DFT results

[r2SCAN meta-GGA] NbRh2Al5 in Cm, #8: mean atomic volume = 15.0 Å³/atom
[PBE+U] Gd2RuIn in P6_3cm, #185: mean atomic volume = 24.2 Å³/atom
[CHGNet 0.3.0 (machine-learned potential)] ZnGaAlS4 in I-4, #82, at 2 GPa: mean atomic volume = 20.7 Å³/atom
[MS1] CsLiTeSe in P3m1, #156: mean atomic volume = 38.3 Å³/atom
[r²SCAN+D3(BJ)] C10H14O4Pt in P-1, #2: mean atomic volume = 9.1 Å³/atom; vs lab value: volume 9.54 Å³/atom (200 K, diffraction)
[r²SCAN+D3(BJ)] SbGaSe2Te in R3m, #160, at 4 GPa: mean atomic volume = 23.8 Å³/atom
[DFT (PBEsol)] ScRhIn5 in P4/mmm, #123: mean atomic volume = 21.3 Å³/atom
[r²SCAN-L] KNa3I4 in Cmmm, #65: mean atomic volume = 35.7 Å³/atom
[DFT-LDA] Nb2MnFeIr2Al2 in P-4m2, #115: mean atomic volume = 13.6 Å³/atom
[PET-MAD-S 1.6 (machine-learned potential)] delafossite ScCuO2 in R-3m, #166: mean atomic volume = 12.7 Å³/atom; vs lab value: volume 12.75 Å³/atom (diffraction)
[DFT (PBEsol)] CsCdCO3F in P-6m2, #187: mean atomic volume = 15.6 Å³/atom
[r2SCAN meta-GGA] Hf2ZrTiN4 in C2/m: mean atomic volume = 11.2 Å³/atom